First-principles data

ZrSeTe (P-6m2), uniaxial strain ε = +2% along [11-20] by PBE (remark: doubtful) → density of states within about 0.2 eV of the Fermi level 0.382 states/eV per atom
Co2RhTa (P4/mmm), (100)-plane biaxial strain: +1.5% by PBEsol → volume 13 Å³/atom
GaTlSSe, isolated sheet by r2SCAN → calculated smallest direct gap 1.846 eV
ScSbSe3 (R3m) by r2SCAN → hole mass (harmonic mean over directions) 0.486 m_e
molybdenum hemicarbide (Pbcn), at 5 GPa by CHGNet 0.3.0 (machine-learned potential) (remark: without LO-TO splitting) → highest zone-center phonon frequency 598 cm-1
BiAlO4 (P-421m) by HSE06 → calculated band gap 1.9 eV
Mn4LiNaS8 (F-43m), at 5 GPa by PBEsol → largest spin moment on one atom 2.446 μB
wurtzite GaSb (P63mc), +2% biaxial strain in the (10-10) plane by PET-OMat-S (machine-learned potential) → volume 31 Å³/atom
Sn2Re2SeTe7 (P3m1) by PBEsol → density of states within about 0.4 eV of the Fermi level 0.687 states/eV per atom
AlGa3P4 (P3m1), uniaxial strain ε = +1% along [0001] by rSCAN → volume 21 Å³/atom
WTaSe3Te (P3m1), +2.4% biaxial strain in the (0001) plane by rev-vdW-DF2 → lattice constant a 3.516 Å, lattice constant c 13.05 Å, density 8.669 g/cm³, mean distance to the nearest neighbour 2.627 Å, shortest distance from Se to its first shell of neighbours 2.576 Å, longest distance from Se to its first shell of neighbours 2.621 Å
ThIn4C4 (I4/m) by PBEsol → bulk modulus 127 GPa
Sn2Rb2O3 (R-3m), (0001)-plane biaxial strain: -0.5% by SevenNet-0 (machine-learned potential) → volume 25 Å³/atom; vs experiment: unstrained Sn2Rb2O3 (R-3m): volume 23.07 Å³/atom (diffraction)
Cu4NiCo2Ir (P4/mmm), with the lattice vectors of IrCo2NiAl4 by PBEsol → density of states within about 0.2 eV of the Fermi level 1.066 states/eV per atom, spin polarisation near the Fermi level -59.60 %, largest spin moment on one atom 1.674 μB
PdIn (Pm-3m), +3% biaxial strain in the (001) plane by WC → volume 18 Å³/atom
AgRu (P4/mmm), with the lattice vectors of RuIr by PBEsol (remark: without LO-TO splitting) → highest zone-center phonon frequency 289 cm-1
CdBa3P2O (P4/mmm) by PBEsol+U → hole mass (harmonic mean over directions) 0.294 m_e
Al3Co3TaTi (Pmm2) by PBEsol → volume 13 Å³/atom
Co8SiGe3 (P-6m2), at 2.5 GPa by PBEsol → calculated band gap 0.0 eV
LaZn (Pm-3m) by LDA → bulk modulus 56 GPa
Zn2Nb (Fd-3m) by MACE-MPA-0 (machine-learned potential) → longitudinal speed of sound in a polycrystal 5.458 km/s, transverse speed of sound in a polycrystal 2.954 km/s, elastic Debye temperature 396.5 K
RbK5S6 (Amm2) by PBE → hole mass (harmonic mean over directions) 2.149 m_e
Cd5ZnP2BiAs (Amm2), (001)-plane biaxial strain: -1.5% by PBE (remark: doubtful) → density of states within about 0.2 eV of the Fermi level 0.078 states/eV per atom
Mn3Co3Ga2 (P-4m2) by PET-OMat-S (machine-learned potential) → volume 12 Å³/atom